First-principles data

DFT-PBEsol predicts that Ni1 Si2 V1 Zr1 (I-4m2) has a magnetization M of 0.09 μB/atom.
PET-OMAD-S (machine-learned potential) predicts that Ga2 In2 P1 Sb3 (R3m) has a lowest zone-centre optic mode frequency (negative when imaginary) of 28.25 cm-1.
PET-OMAD-S (machine-learned potential) predicts that Pb3C2Ge (P3m1) (remark: without LO-TO splitting) has a highest phonon wavenumber at q = 0 (without LO–TO splitting) of 541 cm-1.
PBEsol+D3 gives willemite-II Si3N4 a total-energy difference E − E_P63/m of 57.90 meV/atom.
DFT-PBE gives wurtzite LiCl (uniaxially strained by -0.8% along [0001]) an elastic strain energy of 0.146 meV/atom and a σ_uniaxial (tensile > 0) of -0.210 GPa.
SevenNet-l3i5 (machine-learned potential) gives Al1 Ba2 O6 Sb1 (P4/mmm) an elastic constant C44 of 116.6 GPa, a Poisson's ratio (Hill) of 0.210, a polycrystalline longitudinal sound velocity of 6.441 km/s, a S-wave velocity of the polycrystalline material of 3.903 km/s and a Θ_D (elastic) of 542.1 K.
DFT-PBEsol gives VMoN2 (P4/mmm) (at 6 GPa) a length of lattice vector a of 2.957 Å, a cell length c of 4.163 Å, a D_calc of 7.976 g/cm^3, an average distance from each atom to its closest neighbor of 2.082 Å, a shortest Mo nearest-neighbour distance of 2.082 Å and a maximum first-shell bond length around molybdenum of 2.091 Å.
DFT-PBE predicts that O2 Ti1 (P6_222) (+2% (10-10) biaxial strain) (remark: doubtful) has a hole eff. mass (directional harmonic avg.) of 1.722 m_e. Experimentally, unstrained O2 Ti1 (anatase, I41/amd) has a hole mass of 0.8 m_e (298 K).
MACE-MPA-0 (machine-learned potential) gives Ga3P2As (P3m1) (on the lattice of In3P2As) an elastic constant C44 of 25.61 GPa, a Poisson's ratio (Hill) of -0.021, a polycrystalline longitudinal sound velocity of 3.934 km/s, a S-wave velocity of the polycrystalline material of 2.809 km/s and a Θ_D (elastic) of 299.5 K.
DFT-PBEsol predicts that Cd4 Pb1 Se1 Te4 (R3m) has a formation energy of -0.34 eV per atom.
DFT-PBEsol predicts that a free-standing 2D crystal of Se2 W1 has a length of lattice vector a of 3.247 Å, a b-axis length of 5.878 Å, an average distance from each atom to its closest neighbor of 2.535 Å, a thickness between the outermost atoms of 3.764 Å, a shortest W nearest-neighbour distance of 2.506 Å and a maximum first-shell bond length around tungsten of 2.768 Å.
DFT (LDA) predicts that zinc-blende CdS (F-43m) (-3% biaxial strain in the (111) plane) has a hole eff. mass (directional harmonic avg.) of 0.239 m_e. As measured, unstrained CdS (wurtzite, P63mc) has a hole mass of 0.8 m_e.
DFT-PBE predicts that rutile MnF2 (P4_2/mnm) (remark: not the ground state) has an atomic volume of 13.8 Å³/atom. Measurements on it find a volume of 13.10 Å³/atom (diffraction).
DFT (r2SCAN) predicts that GaAlB2P4 (Pmm2) has a density of electronic states g(E) within roughly 0.2 eV on either side of the Fermi level of 0.274 states/eV per atom.
PET-OMAD-S+D3(BJ) (machine-learned potential) predicts that Bi1 Cl1 Se1 (Pnma) has an atomic volume of 25.4 Å³/atom.
DFT-PBE predicts that CdCo2O3 (C2/m) (+2% biaxial strain in the (001) plane) has a maximum first-shell bond length around cadmium of 2.384 Å and a (001) out-of-plane strain of -2.272 %.
DFT-PBEsol gives Sr2ZrRuO6 (I4/m) (remark: doubtful) a max. atomic spin moment m_s of 1.061 Bohr magnetons.
PET-OMat-S (machine-learned potential) gives rock-salt YBi (Fm-3m) an atomic volume of 31.9 Å³/atom.
GFN1-xTB (tight binding) gives CuPt-ordered In2PAs ([0001] axis strained by +1%, remaining dimensions unchanged) a lowest zone-centre optic mode frequency (negative when imaginary) of 31.62 cm-1.
DFT-PBE gives Mg1 O2 Zn1 (Pm) (-1% (001) biaxial strain) a length of lattice vector a of 5.207 Å, a b-axis length of 3.010 Å, a cell length c of 7.469 Å, a D_calc of 5.179 g/cm^3, an average distance from each atom to its closest neighbor of 2.119 Å and a shortest O nearest-neighbour distance of 2.098 Å.
MACE-MPA-0 (machine-learned potential) predicts that Al1 In3 N4 (Pc) (-1% (001) biaxial strain) has an atomic volume of 14.4 Å³/atom.
DFT-PBE gives L12 Pt3Fe (Pm-3m) (remark: not the ground state) an elastic constant C12 of 186.6 GPa, an elastic constant C44 of 99.47 GPa and a max. atomic spin moment m_s of 3.259 Bohr magnetons. Experiment gives Pt3Fe (Pm-3m) an ordered moment of 3.3 μB (Cu3Au type, for Fe, 0 K, saturation moment).
DFT-PBE predicts that Bi1 Cu3 Mn3 Sb2 (P3m1) has a magnetization M of 1.44 μB/atom.
MS2 gives cubic NbN a density of electronic states g(E) within roughly 0.2 eV on either side of the Fermi level of 0.432 states/eV per atom and an average Fermi velocity of 8.922 10⁵ m/s.
vdW-DF-cx predicts that cubic GeTiO3 (remark: without LO-TO splitting) has a highest phonon wavenumber at q = 0 (without LO–TO splitting) of 581 cm-1.
DFT-PBE gives a free-standing 2D crystal of Hf3 S6 Se2 Ta1 (biaxially strained in plane by +6%) an electron work function of 5.23 eV.
SCAN gives Nb1 O6 Pb2 Y1 (Fm-3m) an average electron effective mass of 0.29 m_e.
PBE+D3(BJ) gives cubic Ag2O (Pn-3m) an atomic volume of 17.9 Å³/atom. As measured, Ag2O (Pn-3m) has a volume of 17.50 Å³/atom (diffraction).
Stillinger-Weber (force field) gives wurtzite ZnS (P6_3mc) (B4-type starting model) a ΔE relative to P63mc (form 1) of -0.03 meV/atom.
DFT-PBEsol gives rutile VO2 (P4_2/mnm) (remark: doubtful) a max. atomic spin moment m_s of 0.801 Bohr magnetons.
DFT (r2SCAN) predicts that Hf2 O10 Zr3 (I4/mmm) (+2.25% (001) biaxial strain) has an average electron effective mass of 0.94 m_e.
PW91 gives Al1 N2 Sc1 (P4/mmm) (at 3 GPa) a calculated band-gap energy of 0.73 eV.